Simulation summary

Ge1 Pt1 Ta1 (P21/m, monoclinic) was studied in HSE06, where its energy of formation equals -0.49 eV/atom.
RuN3O3Br (P63mc) was studied in SevenNet-0 (machine-learned potential) (remark: doubtful: it includes the strain energy of another functional's geometry), where its energy of formation equals -0.17 eV/atom.
Within r2SCAN+rVV10, Se4 Sn3 (P21/c, monoclinic) is found to have an energy of formation of -0.35 eV/atom.
Mg1 O7 Si2 Zr1 (C2, monoclinic) was studied in HSE06, where its energy of formation equals -3.15 eV/atom.
When TiSb (P63/mmc) is measured, the formation enthalpy is -127 kJ/mol (give or take 0.025, at 298 K, by direct synthesis calorimetry). titanium monoantimonide (P213, cubic) was studied in PBEsol+SOC (remark: doubtful: it includes the strain energy of another functional's geometry), where its energy of formation equals -0.56 eV/atom.
In experiments on BaTiO3 (P4mm), the formation enthalpy is -1659.8 kJ/mol (298 K). BaTiO3 (P3m1) was studied in r²SCAN, where its energy of formation equals -2.88 eV/atom.
Within PBEsol, Co1 Fe1 Sb2 Ti2 (R3m, rhombohedral) is found to have an energy of formation of -0.54 eV/atom.
Ba3 Ga3 O14 Sb1 Si2 (P321, trigonal) was studied in PBEsol, where its energy of formation equals -2.56 eV/atom.
C7H3F2As (P21/m, monoclinic) was studied in r2SCAN+D3(BJ), where its energy of formation equals -0.14 eV/atom.
Within rMS-RPBEl, SnHf2S5Te (P3m1) (remark: doubtful: it includes the strain energy of another functional's geometry) is found to have an energy of formation of -0.76 eV/atom.
Within r2SCAN+D3(BJ), Hf1 Se2 Te2 V1 (Cm, monoclinic) is found to have an energy of formation of -0.92 eV/atom.
Within PBEsol, MgZn5Se6 (R3) is found to have an energy of formation of -0.74 eV/atom.